Simulation summary

DFT-PBEsol predicts that Al1 Cu1 S1 Se1 in Cc, #9 has a volume of 19.7 Å³ per atom.

r2SCAN+rVV10 predicts that CdSiP2 in P3m1 has a volume of 21.5 Å³ per atom.

DFT (r2SCAN) predicts that Ba1 Ca1 O8 W2 in I-4, #82 (at 15 GPa) has a volume of 12.9 Å³ per atom.

PET-MAD-S 1.6 (machine-learned potential) gives delta-MoN in P63mc (-1% biaxial strain in the (0001) plane) a volume of 9.9 Å³ per atom. In the lab, unstrained MoN (P63mc) shows a volume of 10.01 Å³/atom (diffraction).